DFT results

crystal	symmetry	case	method	remark	maximum zone-center phonon frequency (no LO-TO splitting) [1/cm]	lab value
KMg4Bi3	P4/mmm, no. 123	-	r2SCAN	without LO-TO splitting	262	-
MgCd2Se3	Cmc2_1, no. 36	-2% biaxial strain in the (001) plane	PET-OMAD-S (machine-learned potential)	without LO-TO splitting	286	-
CuNb2Sb3	P-4m2, no. 115	-	PET-OMat-S (machine-learned potential)	without LO-TO splitting	212	-
MnFeZn2	Fm-3m, no. 225	-	PBEsol	without LO-TO splitting	268	-
MgSc2Pd3	P4/mmm	-	PBEsol	without LO-TO splitting	297	-
AgAlTe2	P-4m2, no. 115	-	PBEsol	without LO-TO splitting	336	-
Si	Ia-3, no. 206	+1.5% biaxial strain in the (110) plane	optPBE-vdW	doubtful: differences from other cells or methods may come from unequal k-meshes, smearings or other settings; without LO-TO splitting	426	unstrained Si (diamond cubic, Fd-3m): highest zone-centre phonon = 520 cm⁻¹ (single crystal, micro-Raman)
PtCo2Si2	P4/mbm, no. 127	-	PBEsol	without LO-TO splitting	422	-
Sr2CaMoO6	C2/m, no. 12	-	r2SCAN	without LO-TO splitting	798	-
ordered Ga0.75Al0.25As0.75Sb0.25	R3m, no. 160	+3.6% shear strain between [0001] and [1-100]	GFN1-xTB (tight binding)	without LO-TO splitting	327	-
ordered Ca2PI0.5Br0.5	P2/m, no. 10	-	PET-MAD-S 1.6 (machine-learned potential)	without LO-TO splitting	274	-
Li3UO4	I4/mmm	+1% uniaxial strain along [100]	r2SCAN	doubtful; without LO-TO splitting	605	-
alpha-PbO2	-	-1% uniaxial strain along [100]	r2SCAN	without LO-TO splitting	625	unstrained PbO2 (P42/mnm): highest zone-centre phonon = 653 cm⁻¹ (Raman)
InGa2Al3P6	P3m1	-	HSE06	without LO-TO splitting	475	-
ordered Mg2Si0.5Ge0.5O4	F-43m, no. 216	-	r2SCAN+D3(BJ)-ATM	without LO-TO splitting	810	-
TiO2	Pna2_1, no. 33	on the lattice of GeO2	PBEsol	without LO-TO splitting	910	unstrained TiO2 (rutile, P42/mnm): highest zone-centre phonon = 826 cm⁻¹ (Raman)
ScZr5	P-62m	-	r2SCAN	without LO-TO splitting	218	-
AsGa2Al2N5	R3m	on the lattice of InGa2Al2N5	r2SCAN	without LO-TO splitting	750	-
rhombohedral GeTe	-	-2.4% biaxial strain in the (10-10) plane	PBEsol	without LO-TO splitting	128	unstrained GeTe (rhombohedral ferroelectric, R3m): highest zone-centre phonon = 127 cm⁻¹ (Raman scattering)
AlB2-type ZrB2	-	+1% biaxial strain in the (10-10) plane	HSE06	without LO-TO splitting	806	-
Bi12SnO20	I23, no. 197	-2.4% uniaxial strain along [111]	r2SCAN	without LO-TO splitting	646	-
LaCuOS	P4/nmm, no. 129	-	r2SCAN	without LO-TO splitting	469	-
Ti6MoWCo4	I4/mmm	-	PET-OMat-S (machine-learned potential)	without LO-TO splitting	310	-
ScBiS3	R3c	-	PBEsol	without LO-TO splitting	336	-
ordered Cd0.25Hg0.5Zn0.25Te	P-4m2, no. 115	+1% biaxial strain in the (110) plane	PBEsol	without LO-TO splitting	172	-
Ba2NCl	R-3m, no. 166	-	PBEsol	without LO-TO splitting	359	-
LuScB2O6	R-3	+0.5% uniaxial strain along [0001]	CAM-B3LYP	without LO-TO splitting	1267	-
Mg2CdSe2Te	Cmc2_1, no. 36	-3% uniaxial strain along [100]	r2SCAN	without LO-TO splitting	292	-
TiCr2	Fd-3m	+0.5% uniaxial strain along [111]	HSE06	without LO-TO splitting	407	-
AgGaTe2	P3m1	-	rVV10	without LO-TO splitting	211	-
L21 CrCo2Al	-	+2% biaxial strain in the (001) plane	PBEsol	without LO-TO splitting	365	-
W5Mo4	I4/mmm, no. 139	-	PET-OMAD-S (machine-learned potential)	without LO-TO splitting	248	-